First-principles data

Compound, Symmetry, Functional, Result, lab value
Li8 Sb2 Se1, I4/mmm, r2SCAN+rVV10, net magnetic moment 0.00 μB/atom, -
Th3P4-type titanium(IV) nitride, -, PBE, volume 9.2 Å³/atom, -
cubic cesium silver iron chloride, -, r2SCAN+U+rVV10, magnetisation 0.00 T, -
Pd1 Sm1 Tl1, P-62m, PBEsol, volume 22.2 Å³/atom, volume 22.42 Å³/atom (diffraction)
AgHCl3, Pnma, PBEsol, formation energy -0.43 eV/atom, -
F4 Mn1 Ni1, I41md, r²SCAN, largest atomic moment 4.17 μB; magnetisation 0.00 T; lead of parallel spins over the best other order -44 meV per magnetic atom, -
Ba1 H8 Ru1, Cmcm, r²SCAN, net magnetic moment 0.00 μB/atom, -
CrB-type niobium monoboride, -, BEEF-vdW, net magnetic moment 0.00 μB/atom, -
rock-salt rubidium bromide, -, r2SCAN+rVV10, shear modulus 7 GPa; Young's modulus 19 GPa, "shear modulus 6.5 GPa (298 K, Hill average of single-crystal elastic constants, ultrasonic), Young's modulus 17 GPa (polycrystal, 298 K)"
HfTiRh2Sb2, I-42d, r²SCAN, computed band gap 1.10 eV, -
lithium orthothiostannate, P2221, r²SCAN, net magnetic moment 0.00 μB/atom, -
La2BiI, P63/mmc, PBE, computed band gap 0.00 eV, -